DFT results

crystal, space group, observed, theory, result
Pt3Ag, Pm-3m, volume 14.83 Å³/atom (diffraction), MACE-MPA-0 (machine-learned potential), volume per atom 15.9 Å³/atom
strontium ruthenium oxide SrRuO3, Imma, "SrRuO3 (orthorhombic perovskite, Pnma): saturation moment per atom 0.28 μB", vdW-DF-C09, magnetic moment 0.34 μ_B/atom